Computed values

* Sc4AlInN6 (Cm): PBE electron band mass 0.40 m0
* ordered Ba0.5Sr0.5Zr0.5Ti0.5O3 (Pmm2): revPBE electron band mass 0.65 m0
* Sn3GeS4Se4 (P3m1): GLLB-SC electron band mass 0.51 m0
* MgSiO3 (C2/m): LDA electron band mass 0.39 m0
* MgCd2Cl6 (P-31m), free-standing 2D crystal, 3-layer slab: r2SCAN+D3(BJ) electron band mass 0.42 m0
* ordered SrBrCl0.5I0.5 (P3m1): LDA electron band mass 0.41 m0
* ordered ZnSe0.5Te0.5 (P3m1): WC electron band mass 0.09 m0
* ordered In0.5Ga0.5Se (R3m): PBE+D3 electron band mass 0.07 m0
* Al2GaAs3 (Cc): LAK (remark: doubtful) electron band mass 0.36 m0
* ordered YSc0.5Al0.5N2 (I4/mmm): r²SCAN (remark: doubtful) electron band mass 0.33 m0
* Sb2SSeTe (P21/m): PBE (remark: doubtful: the gap is so narrow that the bands may be inverted) electron band mass 0.15 m0
* ordered BiSbSe0.5Te2.5 (Pm), free-standing 2D crystal, 1 layer thick: vdW-DF-cx electron band mass 0.10 m0
* ordered GeS0.5Se0.5 (P21/m): r²SCAN electron band mass 0.26 m0
* BiSbSeTe2 (R3m): PBE+D3(BJ) (remark: doubtful: the gap is so narrow that the bands may be inverted) electron band mass 0.11 m0
* sphalerite-type CdSe: PBE+D4 electron band mass 0.05 m0 [experiment: CdSe (F-43m): electron mass = 0.119 m_e (film, doped, 10.5 nm, 4.2 K, cyclotron resonance)]
* SnGeSi4O12 (C2): r²SCAN electron band mass 0.65 m0